First-principles data

crystal, symmetry, measured, theory, remark, computed band gap E_g [eV]
In₂SnTa₂O₆, "C2/m, no. 12", -, HSE06, -, 0.0
CsHgAlSe3, P21/c, -, HSE06, -, 2.9
PbBi₄Ta₂O₁₁Te, "P2/c, no. 13", -, r²SCAN, -, 0.6
TaOsP, "F4̄3m, no. 216", -, r²SCAN, -, 0.0
MgTiRuS₄, "Imma, no. 74", -, HSE06, -, 0.0
Nd₂GeO₅, "P2₁/c, no. 14", -, r²SCAN, 4f levels left out, 4.6
cadmium germanium phosphide chalcopyrite, -, band gap 1.8 eV, G0W0 with spin-orbit coupling, -, 1.6
Cu3TaTe4, Fmm2, -, r²SCAN, -, 1.2
Hg₂ZnTe₂Se, "Imm2, no. 44", -, HSE06, -, 0.4
Rb2LiGaF6, Fm-3m, -, HSE06, -, 8.8
beta-SO3, P21/c, -, HSE06, -, 7.1
1T-hafnium diselenide, -, band gap 1.13 eV (1T octahedral layered), HSE06, -, 1.2
BeSiB₂N₄, "I4̄2m, no. 121", -, HSE06, -, 4.9
TaBi₇H₂, "C2/m, no. 12", -, r²SCAN, -, 0.0
LaAgTi2O6, Pc, -, r2SCANh, -, 2.8
Li2Cd3GeTe3Se2S, P1, -, G0W0 with spin-orbit coupling, -, 1.9
zircon-type holmium orthovanadate, -, band gap 3.79 eV (optical absorption), HSE06, 4f levels left out, 4.5
Ca5Pb3Zr8O24, Pmc21, -, HSE06, -, 4.5
MnPt3O8, R-3m, -, HSE06, -, 3.2
Na₆Zn₅Mo₁₁N₂₂, "P3m1, no. 156", -, r2SCAN+rVV10, -, 0.0
Mg₃As₂Te₂Se₄, "R3̄m, no. 166", -, HSE06, -, 1.4
Cu₂HgSiTe₃S, "Cm, no. 8", -, HSE06, -, 0.8
lithium barium hydride (LiBaH₃), "Pm3̄m, no. 221", -, r2SCANh, -, 3.5
MgNi₃O₇, "P1̄, no. 2", -, r²SCAN, -, 0.0